Ge2Sb2Se5 (space group Cm), +1.6% biaxial (010) strain at constant perpendicular cell length by r²SCAN => energy relative to the unstrained cell 2.623 meV/atom, mean in-plane stress, positive in tension 0.990 GPa
ordered Hf0.25Zr0.75C (space group Pm-3m), -1.2% (110) biaxial strain by GGA-PBE => density of states within about 0.2 eV of the Fermi level 0.141 states/eV per atom
cubic Laves phase ZrZn2, pressurized to 7.5 GPa by GGA-PBE => calculated band gap 0.00 eV; vs expt.: ZrZn2 (Fd-3m) at ambient pressure: band gap 0 eV (a metal, no gap)
CoAgAlAs (space group Pm) by GGA-PBE => density of states within about 0.2 eV of the Fermi level 0.581 states/eV per atom
WSiC2 (space group P6_3mc), +3% (0001) biaxial strain by GGA-PBE => lattice constant a 3.199 Å, lattice constant c 11.09 Å, density 7.972 g/cm³, mean distance to the nearest neighbour 1.970 Å, shortest distance from W to its first shell of neighbours 2.059 Å, longest distance from W to its first shell of neighbours 2.119 Å
rutile (titania), -2.4% [001] uniaxial strain, lateral dimensions fixed by GW (G₀W₀@PBE) => calculated smallest direct gap 3.203 eV; vs expt.: unstrained TiO2 (rutile, P42/mnm): smallest direct gap 3.2 eV
hafnium mononitride (space group P6_3/mmc) by GGA-PBEsol (remark: doubtful) => mean Fermi velocity 5.330 10⁵ m/s
Ga3Al2InN3P3 (space group P31m) by GGA-PBE => lowest optical phonon at the zone centre (negative if imaginary) 87.45 cm⁻¹